Calculated properties

1. AuNiHf2 [P4mm, no. 99]: PBEsol formation energy -0.43 eV/atom
2. InTlSeCl6 [I-4, no. 82]: PBEsol (remark: without LO-TO splitting) highest-frequency Γ mode without LO–TO splitting 290 cm⁻¹
3. AlIrCoTi [Pmmm, no. 47]: OFR2 total magnetic moment per atom 0.25 μB per atom
4. ZrTiTe4 [P2/m], -2% uniaxial strain along [001]: rVV10 calculated E_gap 0.00 eV
5. IrNb3 [Pm-3n, no. 223]: rev-vdW-DF2 volume per atom 17.1 Å³/atom [expt.: volume 16.89 Å³/atom (diffraction)]
6. Y2AsTe [R-3m, no. 166]: r2SCAN bulk resistivity × MFP, basal plane 17.22 10⁻¹⁶ Ω m², ρ0λ along c 33.76 10⁻¹⁶ Ω m²
7. AlB3As4 [R3m, no. 160], in the unit cell of AlB3P4: LDA electronic density of states near the Fermi level (within about 0.2 eV) 0.130 states/eV per atom
8. Sn2MoSe6 [C2/m, no. 12]: rVV10 volume per atom 25.4 Å³/atom
9. LuFrSe2 [R-3m, no. 166]: r2SCAN+SOC direction-averaged hole mass mh (harmonic mean) 0.431 m_e
10. Ga2Al3ScN6 [P3m1, no. 156]: BLYP calculated minimum direct band gap 3.200 eV
11. Zn2HgMg2Te5 [R3m, no. 160], at 2 gigapascals: HSE06 ΔV/V0 -4.316 %
12. full-Heusler AlFe2Nb, -2% (110) biaxial strain: SevenNet-l3i5 (machine-learned potential) volume per atom 12.8 Å³/atom
13. Au3Cu5 [Cmmm], +1.2% biaxial strain in the (001) plane: r2SCAN volume per atom 13.9 Å³/atom
14. Co3RuSc2 [R-3m, no. 166]: PBEsol calculated E_gap 0.00 eV
15. Sc2MgSiO6 [I4/m, no. 87]: HSE06 calculated minimum direct band gap 4.610 eV
16. BiRbO2 [C2/c, no. 15]: PBEsol volume per atom 21.0 Å³/atom
17. InHgRbF6 [P312, no. 149]: r2SCAN calculated minimum direct band gap 3.654 eV
18. Bi2Ga2Fr2O [C2/m, no. 12]: PET-MAD-S 1.6 (machine-learned potential) volume per atom 34.0 Å³/atom
19. NiMnFe [I4mm, no. 107]: PBEsol (remark: doubtful) c12 41.16 GPa, c13 156.6 GPa, c33 332.6 GPa, c44 177.8 GPa, largest atomic spin magnetic moment 1.697 μB, Poisson's ratio (Hill) 0.254
20. AlAgZr [P-6m2, no. 187], +1.5% uniaxial deformation along [0001]: SOGGA volume per atom 18.2 Å³/atom
21. Ti3W6AlTa2 [Imm2, no. 44]: LDA electronic density of states near the Fermi level (within about 0.4 eV) 0.938 states/eV per atom
22. ilmenite lithium niobate, +1% (0001) biaxial strain: PBEsol static εr 24.1 [expt.: unstrained LiNbO3 (R3c): static permittivity 28 (single crystal, 298 K, component along modulating field)]
23. ZnPd6W [P4/mmm, no. 123]: MS-B86bl electronic density of states near the Fermi level (within about 0.2 eV) 0.340 states/eV per atom
24. La3As2Sb [P-3m1, no. 164]: HSEsol (remark: without LO-TO splitting) highest-frequency Γ mode without LO–TO splitting 184 cm⁻¹